## MnF3 in C2/c
r2SCAN+U results
magnetic moment: 1.00 μB per atom

## double perovskite Ba2ScNbO6
the RPA on formation and cohesion (on PBEsol's orbitals) results
formation energy by the RPA: -3.37 eV per atom

## CuGe4P3 in Pc, gap: HSE06, wavelength: 589, thickness: 500
r2SCAN with independent particles and HSE06's gap results
electronic permittivity by independent particles: 13.98

## HeFe2F6 in Fm-3m
r2SCAN+U fit to orders, Monte Carlo results
Néel temperature by the fit to orders: 462 K

## wurtzite manganese monoxide
PBE0 results
volume: 13.2 Å³ per atom
experiment: volume = 13.26 Å³/atom (diffraction)

## NaAl3P2Se2 in P-4m2
HSE06 results
calculated least direct gap: 2.61 eV

## Mg2PtO4 in Cmmm
r2SCAN results
volume: 11.1 Å³ per atom

## LuIrIn5 in P4/mmm
PBE results
magnetic moment: 0.00 μB per atom

## NaLaTe2 in R-3m
r2SCAN results
density: 4.96 g/cm³
energy above competing phases: -66 meV/atom
cohesive energy: 4.05 eV/atom

## Zr3Sb in Pm-3n
PBE results
bulk modulus: 105 GPa

## ordered RbMgAs0.5P0.5 in P4mm
G0W0 with the Wannier-Mott model (from r2SCAN) results
energy of the lowest direct exciton by G0W0 and the Bethe-Salpeter equation: 2.63 eV

## ZrBe2H2 in P-3m1
PBE results
shear modulus: 117 GPa
Young's modulus: 271 GPa

## Sm3AlC in Pm-3m
r2SCAN results
volume: 25.2 Å³ per atom

## AcCl2F in P63/mmc
r2SCAN results
density: 4.98 g/cm³
energy above competing phases: 30 meV/atom
cohesive energy: 5.15 eV/atom

## nickel rhodite in Imma, start: r²SCAN
spin-polarised G₀W₀@r2SCAN (with PBEsol+U's spin-orbit coupling added) results
band gap by G0W0 from r2SCAN with spin-orbit coupling: 1.47 eV
splitting of the conduction edge between the spins by G0W0 from r2SCAN with spin-orbit coupling: 0.00 eV
margin from the conduction edge up to the lowest empty d level by G0W0 from r2SCAN with spin-orbit coupling: 0.00 eV

## Zr2FeP2 in C2/m
r2SCAN results
largest atomic moment: 1.44 μB
magnetisation: 0.00 T
size of the spin polarisation at Fermi level: 0.0 %
lead of parallel spins over the best other order: -125.5 meV per magnetic atom

## Y4CO2Se2 in R-3m
r2SCAN results
formation energy: -2.52 eV per atom

## SrCaSiO4 in P21/c
HSE06 results
magnetic moment: 0.00 μB per atom

## NaScIn2F6 in Fm-3m
r2SCAN results
magnetic moment: 0.00 μB per atom

## Ba3BiBO3 in P6_3/mmc
PBE results
volume: 25.7 Å³ per atom

## SrFeN in Cmcm
r2SCAN results
formation energy: -0.49 eV per atom

## ScNi2Ge in R-3m
r2SCAN results
magnetic moment: 0.00 μB per atom

## TlCuFe2O4 in Fmm2
r2SCAN+rVV10 results
largest atomic moment: 3.47 μB
magnetisation: 0.00 T
lead of parallel spins over the best other order: -352 meV per magnetic atom

## EuInBS3 in P-6
r2SCAN+rVV10 results
magnetic moment: 1.17 μB per atom

## Cs2PbCuCl6 in I4/mmm
r2SCAN+rVV10 results
largest atomic moment: 0.37 μB
magnetisation: 0.00 T
lead of parallel spins over the best other order: -15 meV per magnetic atom

## Ta3Fe2Si3 in P6_3/mcm
PBE results
largest atomic moment: 1.73 μB
magnetisation: 0.00 T
size of the spin polarisation at Fermi level: 0.0 %
lead of parallel spins over the best other order: -38 meV per magnetic atom

## Ba2Mn3As4 in Imm2
r2SCAN results
volume: 24.4 Å³ per atom

## PtBrCl in Cm
r2SCAN+rVV10 results
calculated band gap: 0.88 eV

## Cs2SrMn4As4 in I4/mmm
r2SCAN+rVV10 results
density: 5.27 g/cm³
energy above competing phases: 16 meV/atom
cohesive energy: 3.46 eV/atom

## Ca3Zn3Sb4 in I-43d
a learned potential, which relaxed it where DFT didn't results
volume, as a learned potential alone relaxes it: 24.08 Å³ per atom
formation energy, as a learned potential alone relaxes it: -0.666 eV per atom
energy above rivals, as a learned potential alone relaxes it: 74 meV per atom

## Na3MoRh2As3 in P2_1/m
r2SCAN results
energy above competing phases: 3 meV/atom
states at Fermi level: 0.30 per eV per atom

## SiI2F2 in P2_1/m
r2SCAN+D4 results
magnetic moment: 0.00 μB per atom